We ran r²SCAN+DMFT at 600 K with a fixed double counting on SmCo9Si4 [I4/mcm] (remark: 4f levels left out) and found that its daylight transmittance of a 10 nm film of the metal from dynamical mean-field theory is 26 %, its band gap in the paramagnetic state (DMFT optics) is 0.0 eV, its ∫σ_DMFT(ω)dω/∫σ_band(ω)dω for ħω below 0.5 eV is 89 %, its optical absorption coefficient α at λ = 5000 nm (DMFT) is 29.3 per μm, its reflectivity at 5000 nm (DMFT) is 85 % and its DMFT solar absorptance of a flat surface is 41.1 %. When SmCo9Si4 (I4/mcm) is measured, the band gap is 0 eV (metallic, no gap). When Ni2In-type Co2Ge is calculated with Meep, on r²SCAN, the wire-grid polarizer extinction ratio at 365 nm is 25.2 dB and the wire grid polarizer transmission (365 nm) is 65 %. We ran DFT (r2SCAN) on orthorhombic TiNiSi [Pnma] and found that its formation energy is -0.87 eV atom⁻¹. When CsMn2V2O7Cl [Pma2] is calculated with r²SCAN+U, the calculated density is 3.72 g/cm^3 and the decomposition energy (negative if stable) is 3 meV per atom. We ran DFT (r2SCAN) on CdP4 [P21/c] and found that its calculated density is 3.79 g/cm^3 and its cohesive energy per atom is 3.06 eV atom⁻¹. In the lab, it shows a density of 3.9 g/cm³ (monoclinic). When CoAl6Ge2(10-10) surface [P-62m] (no spin) is calculated with r²SCAN+rVV10, the surface formation energy is 0.95 J/m². We ran strained cells' levels (r²SCAN, without spin-orbit coupling) on Na2CuAs [Cmcm] and found that its deformation potential constant E_1 for electrons is 2.1 eV. We ran Boltzmann equation in r²SCAN on Mg3CdO4 [Pmn21] and found that its wave-like tunneling fraction of the lattice thermal conductivity at 300 K from the Boltzmann transport equation with r2SCAN is 1.40 %, its κ_ph anisotropy ratio (max/min, 300 K, r2SCAN-BTE) is 1.38, its lattice thermal conductivity along the least conductive direction at 300 K (BTE, r2SCAN) is 18.24 W/(m·K), its mean fractional phonon linewidth at T = 300 K from r²SCAN Boltzmann transport calculations is 0.73 % and its κ_l,avg (300 K, phonon BTE, r2SCAN) is 21.40 W/(m·K). When Hg2CdTe2S [Imm2] is calculated with hybrid DFT (HSE06), the theoretical band gap is 0.43 eV. We ran r²SCAN+U on K2Cu3Ge5O14 [P-1] and found that its theoretical minimum vertical gap between the valence and conduction bands is 2.31 eV and its theoretical E_gap with SO coupling is 2.30 eV. When the (10-10) surface of Sr5Si7 [P-62m] is calculated with r²SCAN+rVV10, the workfunction is 3.46 eV. We ran r²SCAN+rVV10 on Ag2ReCl6 [R-3] and found that its calculated density is 5.04 g/cm^3, its decomposition energy (negative if stable) is -33 meV per atom and its cohesive energy per atom is 3.26 eV atom⁻¹. We ran DFT (r2SCAN) on CaPtGe3 [I4mm] and found that its B_0 is 93 GPa. When Na2CdSiO4 [I-42m] is calculated with DFT (r2SCAN), the high-frequency dielectric constant ε_∞ is 2.85, the lowest optical phonon frequency at Γ is 114 1/cm, the highest phonon frequency at Γ with the non-analytical term correction is 943 1/cm and the average frequency of the IR-active modes is 259 1/cm. We ran r²SCAN+rVV10 on La5SbTe4 [R-3m] and found that its shear modulus of elasticity is 27 GPa and its Young's modulus (Y) is 71 GPa. When ZrMo3N4 [Pm-3m] is calculated with DFT (r2SCAN), the volume per atom is 10.8 Å³ per atom. When CuSn2Sb3 [R3m] is calculated with r²SCAN+rVV10, the calculated density is 7.17 g/cm^3, the decomposition energy (negative if stable) is 103 meV per atom, the cohesive energy per atom is 3.15 eV atom⁻¹ and the density of states at the Fermi level is 0.44 per eV per atom. When the (111) surface of Ti4CN [P21/c] is calculated with DFT (r2SCAN), the workfunction is 2.86 eV. When scheelite-type SmAsO4 is calculated with hybrid DFT (HSE06) (remark: 4f levels left out), the theoretical minimum vertical gap between the valence and conduction bands is 6.24 eV and the theoretical E_gap with SO coupling is 6.23 eV. When Tl2Cu2HfS4 [C2/m] is calculated with DFT (r2SCAN), the calculated density is 7.37 g/cm^3, the decomposition energy (negative if stable) is 5 meV per atom and the cohesive energy per atom is 4.24 eV atom⁻¹. When Ca5TaN5 [Pbcm] is calculated with DFT (r2SCAN), the calculated density is 4.20 g/cm^3, the decomposition energy (negative if stable) is -71 meV per atom and the cohesive energy per atom is 5.16 eV atom⁻¹. When Lu6UO12 [R-3] is calculated with DFT (r2SCAN), the net spin moment is 0.00 μB/atom. When SrSmCoO4 [I4mm] is calculated with hybrid DFT (HSE06), the birefringence at 193 nm from the HSE06 band structure is 0.469 and the HSE06 refractive index at 193 nm is 2.47. When Sr2Ca3Bi4 [P21/c] is calculated with r²SCAN+rVV10, the volume per atom is 33.6 Å³ per atom.